Calculated properties

Formula  Symmetry  System  Method  Remark  Result  lab value
ordered In0.5Al0.5P0.5Sb0.5  R3m  neutral In vacancy (V_In), 28-atom cell  r2SCAN  doubtful: the moment doesn't fit the electron count, so bands are partly filled on this k-mesh  net spin magnetisation per cell 1.75 μ_B; maximum local spin moment 0.270 μ_B  -
ordered Ge0.75Si0.25  P-4m2  -  PBEsol  -  a 3.964 Å; c-axis lattice parameter 5.605 Å; density ρ 4.638 g/cm³; average nearest-neighbor distance 2.418 Å; average distance between Ge and its 4 nearest neighbours 2.434 Å  -
SnGe2SeTe2  P3m1  -  r2SCAN  -  formation energy from the elements -0.15 eV atom⁻¹  -
pyrite-type nickel disulfide(001) slab  -  11.0 Å film  LDA  -  calculated band gap 0.00 eV  bulk NiS2 (vaesite, Pa-3): band gap = 0.27 eV (300 K, approximate value)
lead selenide  -  (001)-cut slab, about 9 Å thick, with Ba for the outermost Pb  revPBE  -  IP 3.59 eV  -
ordered PbS0.5Se0.5  R-3m  -  HSE06  -  calculated lowest direct bandgap 0.898 eV  PbS0.5Se0.5 (alloy, Fm-3m): band gap = 0.33 eV (300 K)
tantalum nitride  P-3m1  -  r2SCAN  -  DOS near E_F (about ±0.4 eV) 0.247 states/eV per atom  -
thallium indium disulfide-II  -  neutral antisite In on the Tl sublattice (In_Tl), 28-atom cell, from the pure elements  revPBE  doubtful: it includes the strain energy of another functional's geometry  formation enthalpy 0.23 eV  -
TiRuAgAl(110) slab  F-43m  4.4 Å film  PBEsol  -  DOS near E_F (about ±0.2 eV) 0.896 states/eV per atom  -
HfZrSe4  R-3m  neutral Se vacancy (next to 3 Hf, 3 Se and 1 Zr), 24-atom cell, from the pure elements  PBEsol  -  formation enthalpy 0.01 eV  -
zinc-blende ZnSe(110) slab  F-43m  6.1 Å film  HSE06@PBE  -  IP 6.41 eV  ionisation energy = 6.82 eV ((110) face)
γ-Nb4N3(100) slab  I4/mmm  4.4 Å film  PBEsol  -  surface energy γ 1.77 J/m²  -
ordered SnS0.5Se0.5  R-3m  -  PBEsol  -  a 4.129 Å; c-axis lattice parameter 20.21 Å; density ρ 5.817 g/cm³; average nearest-neighbor distance 2.899 Å; closest atom–atom distance 2.878 Å  -
aluminum chloride  C2/m  free-standing 2D crystal, 3 layers  PBE+D3(BJ)  -  effective mass of electrons 1.22 m_0  -
NbAsP  C2/m  (100) surface, 8.0 Å film  PBE  -  E_vac − E_F 4.54 eV  -
Ta3Nb4VC5N3  Cm  -  r2SCAN  -  formation energy from the elements -0.67 eV atom⁻¹  -